| Formula | Space group | System | observed | Theory | Remark | Result |
|---|---|---|---|---|---|---|
| Sc<sub>2</sub>HfO<sub>5</sub> | Cmc2<sub>1</sub> | - | - | DFT (PBEsol) | - | V/N 13.2 A^3/atom |
| In2GaSb3S9 | - | sheet | - | HSE06@PBE | doubtful | electron affinity 4.30 eV |
| Tl<sub>4</sub>PbTe<sub>3</sub> | I4/mcm | +0.75% biaxial strain in the (001) plane | - | DFT (r2SCAN) | - | strain along the (001) plane normal -0.632 % |
| rock salt SiC | Fm-3m | - | SiC (3C, F-43m): formation enthalpy = -62.7 kJ/mol (298 K) | DFT (PBEsol) | - | ΔH<sub>f</sub> 0.38 eV/atom |
| CuGeO<sub>2</sub> | P4/nmm | - | - | vdW-DF-cx | doubtful: it includes the strain energy of another functional's geometry | ΔH<sub>f</sub> -0.80 eV/atom |
| Fe<sub>4</sub>Co<sub>8</sub>ZnGe<sub>3</sub> | R-3m | - | - | DFT (PBE) | - | largest atomic spin magnetic moment 2.890 μ_B |
| MgZn<sub>3</sub>O<sub>4</sub> | Amm2 | - | - | SCAN | - | electron band mass 0.25 m₀ |
| AlBP<sub>2</sub> | Pm | +1% uniaxial strain along [001], other dimensions held | - | DFT (PBE) | - | electron band mass 0.37 m₀ |
| Sc<sub>2</sub>InN<sub>3</sub> | Immm | at 4 GPa | - | DFT (PBE) | without LO-TO splitting | top zone-centre optical mode 547 cm⁻¹ |
| TaNbCN | P4/mmm | - | - | LAK | - | V/N 11.3 A^3/atom |
| Al<sub>4</sub>PAs<sub>2</sub>Sb | R3m | - | - | HSEsol | - | computed E<sub>g</sub>^dir 1.488 eV |
| Al<sub>3</sub>AsSb<sub>2</sub> | Imm2 | +1.6% biaxial strain in the (001) plane | - | PET-OMat-S (machine-learned potential) | - | V/N 28.3 A^3/atom |
| Al<sub>4</sub>PAs<sub>3</sub> | Pmm2 | +3% biaxial strain in the (001) plane, other dimensions held | - | GFN1-xTB (tight binding) | - | strain energy E<sub>s</sub> 16.53 meV atom⁻¹; average in-plane stress (tensile positive) 3.806 GPa |
| Sr<sub>2</sub>YNbO<sub>6</sub> | P4/mmm | - | Sr2YNbO6 (P21/c): volume = 14.05 Å³/atom (293 K, diffraction) | DFT (PBEsol) | - | V/N 14.5 A^3/atom |
| Ge<sub>5</sub>Si | P-3m1 | - | - | GFN1-xTB (tight binding) | - | VRH shear modulus G 36.10 GPa; Hill-averaged Young's modulus 92.49 GPa; second-order elastic constant C<sub>11</sub> 122.8 GPa; second-order elastic constant C<sub>12</sub> 47.81 GPa; second-order elastic constant C<sub>13</sub> 40.92 GPa; second-order elastic constant C<sub>33</sub> 128.6 GPa |
| Sc<sub>3</sub>Al<sub>2</sub>B<sub>3</sub>N<sub>8</sub> | Pmm2 | on the lattice of Ga3Al2B3N8 | - | PBE+D3(BJ) | - | computed E<sub>g</sub>^dir 0.582 eV |